Computed values

Calculations on the (11-20) facet of hexagonal GaP (slab thickness = 7.8 Å) with DFT-PBE yield a surface energy γ of 0.6 J/m2. Experimentally, GaP (zinc-blende, F-43m) has a surface energy of 1.9 J/m² ((110) face). Calculations on a neutral C interstitial in SbAs [R3m] (32-atom cell) with DFT (r2SCAN) yield a maximum atomic displacement in the host lattice of 0.805 Å. With TPSS, we obtain for W_Ti in BeTiNi2 [P4/mmm, tetragonal] (dopant: W, 25%) a density of states within about 0.4 eV of the Fermi energy of 0.608 states/eV per atom. With DFT-PBE, we obtain for C_As (next to 3 In and 3 Sc) in ScInAlAs3 [P3m1, trigonal] (dopant: C, 16.7%) a density of states within about 0.4 eV of the Fermi energy of 0.372 states/eV per atom. With HSE06@PBE, we obtain for the (0001) facet of β-Ge3N4 [P63/m, hexagonal] (slab thickness = 6.2 Å) a VBM depth below vacuum of 7.1 eV. With DFT-PBEsol, we obtain for SrBiSbO6 [P312, trigonal] a V/N of 15 Å³ per atom. Calculations on α-Sn [Fd-3m] with MACE-MPA-0 (machine-learned potential) yield an aggregate compressional wave velocity VP of 3.026 km/s, a transverse elastic wave velocity in the polycrystal of 1.394 km/s and a Debye temperature derived from elastic moduli of 141.8 K. Measurements on Sn (Fd-3m) find a Debye temperature of 210 K (gray). Measurements on Sn (I41/amd) find a transverse speed of sound of 1.67 km/s (polycrystal, 295 K). Measurements on Sn (phase not stated) find a longitudinal speed of sound of 3.32 km/s (plate (bulk) velocity). With PBE+D3(BJ), we obtain for a sheet of SnGeSe4 [P2/m] (4 layers) an EA of 5.6 eV.